First-principles data

[r2SCAN] ScHf4N5 (space group I4/m), wavelength: 633, thickness: 10: a* = -3, b* value = 11, C*_ab = 11, solar absorptance of a flat surface = 12 %, visible light transmittance of a 10 nm thick film = 72 %, width of the energy window where the principal components of Re ε differ in sign = 0.00 eV
[r2SCAN] Y2NiSn6 (space group Cmmm): ΔE_f = -0.49 eV per atom
[r2SCAN] HoAgSe2 (space group I-42d): volumetric mass density = 5.95 g/cc, energy above the convex hull of competing phases = 198 meV per atom [experiment: HoAgSe2 (tetragonal, AgYbS2 type, I41md): density 7.42 g/cm³ (X-ray)]
[r2SCAN+U] double perovskite Ca2FeMoO6: cell volume per atom = 11.7 Å^3/atom [experiment: volume 11.52 Å³/atom (diffraction)]
[HSE06] BaAgBS3 (space group P-6): calculated band gap = 3.18 eV
[r2SCAN] CoSbSe (space group Pmn21): cell volume per atom = 18.6 Å^3/atom
[r2SCAN+rVV10] SrMgP2Se6 (space group Pc): volumetric mass density = 4.37 g/cc, energy above the convex hull of competing phases = 54 meV per atom, cohesive energy per atom = 3.59 eV per atom
[r2SCAN] MgAl2S4 (space group P-3m1): calculated band gap = 2.51 eV [experiment: MgAl2S4 (Pnma): optical gap 4.33 eV (at 13 K, by optical absorption, on a single crystal)]